Crystal & Space group & System & experiment & Method & Remark & Result \\
\hline
trigonal Se & P3121 & +3% shear strain between [11-20] and [0001] & unstrained Se (P3221): smallest direct gap 1.95 eV (at an unstated temperature) & r²SCAN+D3(BJ) & doubtful: it relaxed to a cell whose proportions differ from the given one's by over 8% & calculated smallest direct gap 1.224 eV \\
Y$_{2}$ScInN$_{4}$ & Pmmm & on the lattice of Y2ScGaN4 & - & hybrid DFT (HSE06) & - & calculated smallest direct gap 1.793 eV \\
Mo3WO12 & Cm & +2% biaxial strain in the (001) plane & - & evGW@r²SCAN & - & calculated smallest direct gap 4.124 eV \\
SnGeSeTe & R3m & +1% biaxial strain in the (10-10) plane & - & hybrid DFT (HSE06) & - & calculated smallest direct gap 0.690 eV; energy relative to the unstrained cell 0.888 meV/atom; mean in-plane stress, positive in tension 0.593 GPa \\
Cu$_{3}$N & Pm$\bar{3}$m & - & Cu3N (Pm-3m): smallest direct gap 1.77 eV (direct Tauc gap, N-rich film sputtered in N2+Ar at 3.5 Pa, surface oxidised, transmission) & LC-ωPBE & - & calculated smallest direct gap 5.877 eV \\
GeSSe & P6$_{3}$mc & - & - & revPBE0 & - & calculated smallest direct gap 1.908 eV \\
Cu$_{2}$ZnO$_{4}$ & I4$_{1}$/a & - & - & DFT-PBEsol & - & calculated smallest direct gap 0.680 eV \\
In$_{4}$SiO$_{8}$ & C2/m & - & - & hybrid DFT (HSE06) & - & calculated smallest direct gap 2.967 eV \\
Bi$_{12}$HfO$_{20}$ & I23 & - & - & GW (G₀W₀@PBEsol) & - & calculated smallest direct gap 3.645 eV \\
CsHgTlCl$_{6}$ & P312 & - & - & HSE12s & - & calculated smallest direct gap 3.544 eV \\
Na$_{4}$AgI$_{5}$ & R$\bar{3}$m & - & - & DFT-PBEsol & - & calculated smallest direct gap 2.489 eV \\
CsRb4CuSb2 & R-3m & +1.5% shear strain between [0001] and [1-100] & - & hybrid DFT (HSE06) & - & calculated smallest direct gap 1.630 eV; energy relative to the unstrained cell -0.676 meV/atom; shear stress 0.022 GPa \\
double perovskite Ba$_{2}$CdO$_{6}$W & - & - & - & HSE06@PBE & - & calculated smallest direct gap 5.119 eV \\
MgTa$_{2}$S$_{4}$ & Imm2 & - & - & SCAN & - & calculated smallest direct gap 0.643 eV \\
LiAgNaTaTe$_{4}$ & P222 & on the lattice of LiAgCuTaTe4 & - & hybrid DFT (HSE06) & - & calculated smallest direct gap 1.532 eV \\
ZnSc$_{4}$As$_{4}$S & R3m & -1.5% uniaxial strain along [11-20] & - & TM & - & calculated smallest direct gap 1.141 eV \\
NaCaCoH$_{6}$ & F$\bar{4}$3m & - & - & TASK & - & calculated smallest direct gap 2.768 eV \\
TeO3 & P-421c & - & - & HSE06+D3(BJ) & - & calculated smallest direct gap 1.853 eV \\
CaGe2O5 & P-1 & -2.25% biaxial strain in the (001) plane & - & hybrid DFT (HSE06) & - & calculated smallest direct gap 4.917 eV; energy relative to the unstrained cell 10.75 meV/atom; mean in-plane stress, positive in tension -6.539 GPa \\
HgCl & I4/mmm & - & - & evGW@r²SCAN & - & calculated smallest direct gap 5.376 eV \\
Pb$_{2}$Mg$_{2}$SSe$_{3}$ & P3m1 & - & - & mTASK & - & calculated smallest direct gap 2.979 eV \\
WAlO4 & C2/m & +1.2% biaxial strain in the (001) plane & - & DFT (r2SCAN) & - & calculated smallest direct gap 1.460 eV \\
RbHg$_{2}$ScTe$_{4}$ & I222 & - & - & GW (G₀W₀@PBEsol) & - & calculated smallest direct gap 2.631 eV \\
ordered In$_{0.75}$Ga$_{0.25}$Te & - & two-dimensional structure, +1.5% uniaxial strain along a shortest lattice vector, other dimensions held & - & DFT-PBEsol & - & calculated smallest direct gap 1.356 eV \\
PbZrO$_{3}$ & R$\bar{3}$ & +1.5% uniaxial strain along [0001] & - & hybrid DFT (HSE06) & doubtful: it relaxed to a cell whose proportions differ from the given one's by over 8% & calculated smallest direct gap 4.908 eV; hole mass (harmonic mean over directions) 0.684 m_e; energy relative to the unstrained cell 0.303 meV/atom; uniaxial stress, positive in tension 0.079 GPa \\
Mg2Zn6S5Se3 & P3m1 & - & - & r²SCANh & - & calculated smallest direct gap 2.752 eV \\
AgHg$_{2}$GaSe$_{2}$S$_{2}$ & P1 & - & - & hybrid DFT (HSE06) & - & calculated smallest direct gap 0.922 eV \\
C$_{5}$H$_{7}$N$_{11}$O$_{6}$ & P$\bar{1}$ & at 2 GPa & - & r²SCAN+D3(BJ) & - & calculated smallest direct gap 1.942 eV \\
BiTlF$_{6}$ & Fm$\bar{3}$m & +1.2% uniaxial strain along [001] & - & hybrid DFT (HSE06) & - & calculated smallest direct gap 4.319 eV; energy relative to the unstrained cell 1.413 meV/atom; uniaxial stress, positive in tension 1.986 GPa \\
HgCdSSe & P3m1 & on the lattice of HgZnSSe & - & DFT (r2SCAN) & - & calculated smallest direct gap 0.395 eV \\
HCdOF & Pmn2$_{1}$ & - & - & GW (G₀W₀@r²SCAN) & - & calculated smallest direct gap 4.376 eV \\
SrSnZr$_{2}$O$_{6}$ & R3 & at 4 GPa & - & M06-2X & - & calculated smallest direct gap 6.585 eV \\